Crystal & Space group & Functional & Volume [Å³ per atom] & measured \\
\hline
Ni3O6Os & R3 & r²SCAN+U & 10 & - \\
AlB2O6Y & P6_3/m & r²SCAN & 10 & - \\
Co3O4 & Fd-3m & r²SCAN+U+rVV10 & 9 & volume = 9.43 Å³/atom (296 K, diffraction) \\
N4Ti3Zr & Pm-3m & r²SCAN & 10 & - \\